The (11-20) surface of ScZnAlO4 (R3m) (4.8-Å-thick slab) was studied in GGA-PBE, where its ionization energy equals 5.66 eV.
Within GFN1-xTB (tight binding), a neutral Ge vacancy (V_Ge) (next to 4 Ge) in Ge3C (P-4m2) (periodic cell with 32 atoms) is found to have a mean density of states in a window of roughly ±0.4 eV centred on E_F of 0.145 states/eV per atom.
Within HSE, a two-dimensional structure of Bi2Se3 is found to have an ionization energy of 6.35 eV.
The (110) surface of antifluorite Li2Te (11.5-Å-thick slab) was studied in vdW-DF-cx, where its calculated electronic band gap equals 2.97 eV.
Within GGA-PBEsol, TiNbFe4 (P63mc) (remark: doubtful) is found to have a mean density of states in a window of roughly ±0.4 eV centred on E_F of 1.213 states/eV per atom, a spin polarisation near the Fermi level of -1.87 % and a maximum atom-resolved spin moment of 0.803 μ_B.
Within GGA-PBE, CsCl-type FeAl is found to have a net spin moment of 0.35 Bohr magnetons per atom.
A two-dimensional structure of alpha-SnSe (2-layer-thick film) was studied in DFT-LDA, where its calculated electronic band gap equals 0.73 eV. When SnSe (alpha phase monolayer, staggered black-phosphorus type, Pnma) is measured, the band gap is 2.12 eV (monolayer, film, 4.2 K, scanning tunneling spectroscopy).
An I atom occupying a Te lattice site (I_Te) (3-fold site) in rhombohedral Sb2Te3 (R-3m) (1 out of 21) was studied in r2SCAN+D3(BJ) (remark: doubtful), where its substitutional energy equals -0.04 eV.
Within r2SCAN+SOC, a Bi atom occupying a Ge lattice site (Bi_Ge) (next to 2 Ge and 6 Pt) in Pt8Ge3Si5 (Pm) (1 out of 6) is found to have a mean density of states in a window of roughly ±0.4 eV centred on E_F of 0.287 states/eV per atom.
TiNbC (P3m1) was studied in GGA-PBEsol, where its mean atomic volume equals 13.2 Å^3/atom.
Within WC, a slab cut parallel to the (111) plane of Rb2SbCl6 (thickness ≈ 12 Å) is found to have a workfunction of 5.08 eV.
Within MS2, the (110) surface of zinc-blende GaP (F-43m) (13.5 Å film) is found to have an ionization energy of 5.57 eV. Measurements on the (110) surface of GaP (F-43m) find an ionisation energy of 5.95 eV ((110) face).
A slab cut parallel to the (11-20) plane of LiGaS2 (with a thickness of about 8 Å, orientation given in the ordered crystal's own axes) was studied in PBE0@PBE, where its CBM depth below vacuum equals 3.24 eV.
Within PBE+D3(BJ), a two-dimensional structure of NbWTe4 (Cm) (1 monolayer) is found to have a heat of formation of -0.11 eV/atom.
The (010) surface of BaSrBi (Imm2) (10.4 Å film) was studied in GGA-PBEsol, where its workfunction equals 2.38 eV.
Within HSE, SnPb5Ge6Si8 (Pm) (remark: doubtful: it includes the strain energy of another functional's geometry) is found to have an energy of mixing ΔE_mix (reference states: Sn3Ge3Si4 and Pb3Ge3Si4, both in space group Cm) of 0.406 meV/atom.
Within GFN1-xTB (tight binding), R8 Ge is found to have a mean density of states in a window of roughly ±0.4 eV centred on E_F of 0.144 states/eV per atom.
The (100) surface of YTaO4 (I-4m2) (6.0 Å film) was studied in GGA-PBE, where its surface energy γ equals 0.84 J/m2.
ZnCdSn2O6 (Cm) was studied in GGA-PBE (remark: doubtful), where its static dielectric constant equals 14.2.
CdHgZn6Se8 (Cm) was studied in Stillinger-Weber (force field), where its arithmetic mean of the Voigt and Reuss shear moduli equals 27.33 GPa, its aggregate Young's modulus Y (VRH) equals 71.51 GPa, its highest Gamma-point phonon wavenumber of the calculated cell equals 329.0 cm⁻¹ and its energy of mixing ΔE_mix (reference states: CdZn3Se4 and HgZn3Se4, both in space group P3m1) equals 0.143 meV/atom.
Within PBE+D3(BJ), LuLaTe6 (Amm2) is found to have a heat of formation of -0.96 eV/atom.
Within r²SCAN, the (100) surface of Ga3PAs2 (Imm2) (5.9-Å-thick slab) is found to have a CBM depth below vacuum of 4.81 eV.
TaNbN2 (Imm2) was studied in rev-vdW-DF2 (remark: doubtful), where its mean density of states in a window of roughly ±0.2 eV centred on E_F equals 0.066 states/eV per atom.
Au substituting for Pb (site 3 of 3) in Pb3ZrTi2O9 (P4mm) (1 in 6) was studied in GGA-PBE, where its calculated max. energy gap near E_F equals 0.681 eV and its calculated HOMO-LUMO energy gap ΔE_HL equals 0.210 eV.